Simulation summary

## orthorhombic RuSe2 (#58)
PBE results
theoretical band gap: 0.63 eV
experimental value: RuSe2 (Pa-3): optical gap 1.0 eV (298 K)

## zinc-blende BP (#216)
HSE06 results
theoretical band gap: 2.07 eV
experimental value: band gap 2.0 eV (adamantine, 300 K)

## ScAlN2 (P3m1), +2.4% biaxial strain in the (0001) plane, other dimensions held
PBEsol results
theoretical band gap: 2.95 eV

## B3 AlSb, (110) biaxial strain, ε = +1.5%
PBEsol results
theoretical band gap: 0.99 eV
experimental value: unstrained AlSb (F-43m): band gap 1.6 eV

## rhombohedral LaAlO3 (R-3c)
HSE06@PBE results
theoretical band gap: 5.72 eV
experimental value: band gap 5.6 eV (perovskite)

## zinc-blende InP (#216), (111) biaxial strain, ε = +0.75%
GW (G0W0 from PBE) results
theoretical band gap: 1.04 eV
experimental value: unstrained InP (F-43m): band gap 1.34 eV (298 K)

## α-AlH3, (0001) biaxial strain, ε = +1.5%
PBEsol results
theoretical band gap: 2.25 eV
experimental value: unstrained AlH3 (R-3c): optical gap 3.72 eV (powder, UV-vis diffuse reflectance absorption edge)

## fluorite-type BaCl2
r2SCAN results
theoretical band gap: 6.13 eV